DFT results

formula  space group  case  observed  method  V/N [Å³ per atom]
fcc silver  -  at 20 GPa  Ag (Fm-3m) at ambient pressure: volume 17.06 Å³/atom (diffraction)  PBE+D3(BJ)  14.9
CuAu-ordered In0.5Ga0.5P  #115  -2% biaxial strain in the (001) plane  -  GFN1-xTB (tight binding)  23.6
Ag3Mg2Li  #164  -  -  LDA  16.2
D022 Ga3Nb  -  +0.75% biaxial strain in the (001) plane  unstrained Ga3Nb (I4/mmm): volume 15.65 Å³/atom (293 K, diffraction)  PET-OMat-S (machine-learned potential)  16.3
rhombohedral antimony  -  -  volume 30.21 Å³/atom (299 K, diffraction)  PET-OMAD-S (machine-learned potential)  29.8
sphalerite (zinc sulfide)  -  +2% uniaxial strain along [110]  unstrained ZnS (F-43m): volume 19.09 Å³/atom (diffraction)  Stillinger-Weber (force field)  19.9
ZrTe  P-6m2  +1.2% uniaxial strain along [0001]  unstrained ZrTe (P-6m2): volume 23.68 Å³/atom (diffraction)  PBEsol  23.3
rhombohedral germanium telluride  -  +0.8% biaxial strain in the (0001) plane  unstrained GeTe (Fm-3m): volume 27.27 Å³/atom (diffraction)  PBEsol  26.4